Computed values

Crystal; Space group; System; Theory; Volume [Å³ per atom]; observed
FrScTe2; P63/mmc, no. 194; -; r²SCAN+SOC; 37.0; -
AgAlCdMnO4; I-4, no. 82; -; mBEEF; 13.8; -
MgGa2Se4; P-42m; -; HSE06; 25.6; -
Al2GaN3; P3m1, no. 156; 4.5 GPa; PET-OMAD-S (machine-learned potential); 10.5; -
rock-salt zirconium mononitride; -; +1.5% biaxial strain parallel to (111); r²SCAN; 12.3; unstrained ZrN (Fm-3m): volume 11.99 Å³/atom (diffraction)
Ag2FrKTe2; P-3m1, no. 164; -; r²SCAN; 35.4; -
ordered Cs0.5Rb1.5Te; P-4m2, no. 115; -; SevenNet-l3i5 (machine-learned potential); 54.9; -
I4In2Sn; C2/m, no. 12; 0.5 GPa; HSE06; 39.8; -
Mg4ZnS2Se3; Imm2; -; r²SCAN; 24.1; -
CaGe2IrRu; I-4m2, no. 119; -; optB88-vdW; 18.6; -
ordered Sn0.5Ge0.25Si0.25; P3m1, no. 156; -; LDA; 26.5; -
MoNbW4; C2/m, no. 12; -1.5% uniaxial deformation along [010]; PBEsol; 15.8; -